DFT results

Experiment gives RuSe2 (Pa-3) a formation enthalpy of -162.1 kJ/mol (298.15 K, static decomposition pressures). According to PBE0, pyrite-type RuSe2 has a formation energy of -0.68 eV/atom.